First-principles data

In experiments on AlPO4 (berlinite, P3121), the bulk modulus is 29.3 GPa (298 K, adiabatic, constant electric field).
Task: estimate the PET-MAD-S 1.6 (machine-learned potential) result for cristobalite-type aluminum phosphate (I-4).
Answer: bulk modulus 29 GPa

As measured, AlP (F-43m) has a bulk modulus of 95 GPa.
Task: estimate the TPSS result for zinc-blende AlP (F-43m).
Answer: bulk modulus 86 GPa

Task: estimate the MACE-MPA-0 (machine-learned potential) result for ordered Ti₀.₅Zr₀.₅Mo₂N₃ (P3m1).
Answer: bulk modulus 325 GPa

Q: What does EAM (force field) give for Co6 Ti1 W1 (P4/mmm)?
A: The bulk modulus is 170 GPa.

Q: What does MACE-MPA-0 (machine-learned potential) give for ordered Sn₀.₂₅Si₀.₇₅ (P-4m2) (fixed GeSi₃ cell)?
A: The bulk modulus is 127 GPa.

Experiment gives Cu (Fm-3m) a bulk modulus of 137 GPa.
Q: What does optB86b-vdW give for face-centered cubic copper?
A: The bulk modulus is 150 GPa.

Task: estimate the r²SCAN result for Al1 Ga1 O4 Zn1 (Imma).
Answer: bulk modulus 205 GPa

Q: What does PBE give for half-Heusler ScPdSb (F-43m)?
A: The bulk modulus is 100 GPa.

Q: What does PET-OMat-S+D3(BJ) (machine-learned potential) give for ordered Cd₀.₅Hg₀.₅S (P3m1) (fixed CdHgSe₂ cell)?
A: The bulk modulus is 29 GPa.

Q: What does PET-OMat-S (machine-learned potential) give for CoPt3AgCd3 (P4mm)?
A: The bulk modulus is 112 GPa.

Task: estimate the PET-MAD-S 1.6+D3(BJ) (machine-learned potential) result for S6 Se2 Sn3 Ti1 (Cm).
Answer: bulk modulus 47 GPa

Q: What does PET-OMat-S (machine-learned potential) give for MgCo6Ga6 (P6/mmm)?
A: The bulk modulus is 122 GPa.

Q: What does PBE give for Ru1 Sb1 V1 (F-43m) (fixed NbRuSb cell)?
A: The bulk modulus is 116 GPa.

Task: estimate the PBE result for tin carbide (Fm-3m).
Answer: bulk modulus 118 GPa

Task: estimate the PET-OMat-S (machine-learned potential) result for Br1 Cl2 Cs1 Ge1 (P4/mmm).
Answer: bulk modulus 25 GPa

Task: estimate the PBEsol result for CuPt-ordered GaP₀.₅As₀.₅.
Answer: bulk modulus 77 GPa